Computed values

| Compound | Symmetry | System | Functional | Remark | Result | observed |
|---|---|---|---|---|---|---|
| Sr2LaMn2O7 | I4mm | spins ferromagnetic | rSCAN | doubtful: it includes the strain energy of another functional's geometry | formation energy per atom -2.93 eV atom⁻¹ | - |
| Rh4Zn3As | I4/mmm | on the lattice of Rh4Zn3Sb | r²SCAN | - | average DOS within approximately ±0.2 eV of the Fermi level 0.269 states/eV per atom | - |
| C6H4FNO2 | P1 | at 2 GPa | PBE0 | - | calculated minimum direct band gap 4.810 eV | - |
| Au2Cu3NiBi2 | Amm2 | - | r²SCAN | - | calculated E_g 0.00 eV | - |
| Re5Fe3 | Cmmm | - | LDA | - | bulk modulus 377 GPa | - |
| Ba2MgZnN | P4/mmm | - | SevenNet-l3i5 (machine-learned potential) | - | bulk modulus 26 GPa | - |
| C6H6Te6 | P2_1/c | - | r2SCAN+D3(BJ) | doubtful | average electron effective mass 2.07 m0 | - |
| C12H18P2O5 | P1 | under 1.5 GPa | HSE06+D3(BJ) | - | calculated minimum direct band gap 2.712 eV | - |
| Pb2Zn2SeTe3 | P-4m2 | under 1.5 GPa | EV93 | - | median energy of optical transitions 3.665 eV | - |
| Ta2TiSiC4 | P3m1 | +2% biaxial strain in the (10-10) plane | PBEsol | - | V/N 12.9 Å³/atom | - |
| SrCo2NiF8 | P2/m | - | PBEsol | not the ground state | formation energy per atom -2.13 eV atom⁻¹ | - |
| double perovskite Ba2MgMoO6 | - | - | r²SCAN | - | median energy of optical transitions 8.170 eV | - |
| SnSeO | P31 | +1% biaxial strain in the (0001) plane | r²SCAN | - | strain along the (0001) plane normal -0.657 % | - |
| V2CrMn | Fm-3m | - | r²SCAN | - | bulk modulus 248 GPa | - |
| NbWMo2 | Fm-3m | - | HISS | - | average DOS within approximately ±0.2 eV of the Fermi level 0.365 states/eV per atom; average v_F 8.724 10⁵ m/s | - |
| C32H34N2O2Se2 | P-1 | - | r2SCAN+rVV10 | - | calculated E_g 0.64 eV | - |
| SiGeS4 | I-4 | - | PBEsol | doubtful | hole effective mass (harmonic mean over directions) 1.093 m0 | - |
| Ba6AlPbSb | P-6 | - | PET-OMat-S (machine-learned potential) | - | bulk modulus 20 GPa | - |
| C7H10O5 | P21 | - | r2SCAN+D3(BJ) | - | V/N 8.7 Å³/atom | volume 8.64 Å³/atom (293 K, diffraction) |
| Rb2SrF2I2 | I4/mmm | using the Rb2CaF2I2 cell parameters | PBEsol | - | C13 8.60 GPa; C33 42.76 GPa; C44 8.56 GPa; Poisson's ratio (Voigt–Reuss–Hill average) 0.272; speed of sound (longitudinal, polycrystalline) 3.372 km s⁻¹; isotropic aggregate V_S 1.887 km s⁻¹ | - |
| Mn3CoIn4 | P4/mmm | - | PBEsol+DMFT | - | calculated E_g 0.00 eV | - |
| Pd12AuPb3 | P4/mmm | - | r²SCAN | - | R(589 nm) 63.89 %; n at 589 nm 3.043; Im(ñ) at 589 nm 4.167; Im(ñ) at 193 nm 1.673 | - |
| C6H6N2OS2 | P2_1 | under 2 GPa | SevenNet-0+D3(BJ) (machine-learned potential) | doubtful: it relaxed to a cell whose proportions differ from the given one's by over 8% | V/N 9.4 Å³/atom | C6H6N2OS2 (P21) at ambient pressure: volume 11.79 Å³/atom (203 K, diffraction) |
| NbSe2 | P63/mmc | - | GFN1-xTB (tight binding) | - | V/N 17.4 Å³/atom | NbSe2 (P-6m2): volume 21.56 Å³/atom (diffraction) |